Calculated properties

Within HSE03, Ba2Au2Zn (space group C2/m) (ε_biax = -0.8% in the (001) plane) is found to have a density of states N(E) averaged over approximately EF ± 0.2 eV of 0.614 states/eV per atom.
Within PET-OMat-S (machine-learned potential), PuF3 (space group P63/mmc) (+0.8% uniaxial strain along [11-20]) is found to have a strain energy of 0.056 meV/atom and a uniaxial stress (tension positive) of 0.295 GPa.
TaTi2Cr4Mo (space group Pmmm) was studied in DFT-r2SCAN, where its ΔHf equals 0.26 eV per atom.
Within DFT-PBEsol, VFe3 (space group I4/mmm) (remark: doubtful) is found to have a magnetic moment of 1.34 μB/atom.
Within DFT-HSE06, TiMnIrSn (space group F-43m) is found to have a calculated smallest valence-to-conduction band gap at the same k-point of 1.843 eV and a directional harmonic mean hole mass ⟨1/mh*⟩⁻¹ of 0.381 m_0.
Within r²SCAN+D3(BJ), C10H12N2 (space group P-1) (remark: doubtful: two programs disagree under rVV10) is found to have a cell length a of 5.465 Å and a unit cell dimension b of 7.830 Å. As measured, C10H12N2 (P-1) has a = 5.55, b = 7.926, c = 9.992 Å (100 K, X-ray diffraction, on the paper's own axes).
SrPtCu4 (space group P-6m2) was studied in TM, where its density of states N(E) averaged over approximately EF ± 0.2 eV equals 0.300 states/eV per atom.
Within DFT (LDA), PdCu2Te6 (space group P-31m) is found to have a density of states N(E) averaged over approximately EF ± 0.2 eV of 0.543 states/eV per atom.